CuIn4AlTe8 (P-42m) / HSEsol / theoretical minimum direct band gap: 1.156 eV
TaMoCN (P-3m1) / PBEsol+DMFT / largest persistent d-electron local moment in the paramagnet: 0.040 Bohr magnetons / largest instantaneous d-shell magnetic moment: 1.728 Bohr magnetons / quasiparticle mass renormalization: 1.087
Sr2AuAs (R3m) / PBEsol / lowest Γ-point phonon frequency excluding acoustic modes (imaginary reported as negative): 56.39 1/cm / average lattice thermal conductivity at 300 K: 0.691 W/(m·K) / lattice thermal conductivity perpendicular to the c axis at 300 K: 0.717 W/(m·K) / c-axis component of the lattice thermal conductivity tensor at 300 K: 0.639 W/(m·K) / direction-averaged lattice contribution to the thermal conductivity at 300 K with every element isotopically pure: 0.691 W/(m·K)
Nb5Pd (Cmmm) / AM05 / atomic volume: 17.1 Å³ per atom
FeSi-type ruthenium monosilicide (P2_13), -3% biaxial strain in the (111) plane, other dimensions held / PBEsol / theoretical band gap: 0.17 eV; vs observed: unstrained RuSi (P213): band gap = 0.26 eV (electrical transport)
MgRuIn (Pmmm) / SCAN / ΔE_f: -0.13 eV atom⁻¹
As4Se3 (R-3m), at 6 GPa / MACE-MPA-0+D3(BJ) (machine-learned potential) / lowest Γ-point phonon frequency excluding acoustic modes (imaginary reported as negative): 67.37 1/cm
Sc4BiSb3Te4 (I4mm) / HSE06 / near-Fermi-level density of states (DOS, window half-width ≈ 0.4 eV): 0.377 states/eV per atom
Ta2CTe2 (R-3m) / LDA / ΔE_f: -0.53 eV atom⁻¹
FeAlF5 (Immm) / vdW-DF2 / max. atomic spin moment m_s: 3.654 Bohr magnetons
K2ThSnSe2S2 (P2/m) / rev-vdW-DF2 / atomic volume: 29.5 Å³ per atom
VCr2W3Pt6 (C2/m) / PBEsol / theoretical band gap: 0.00 eV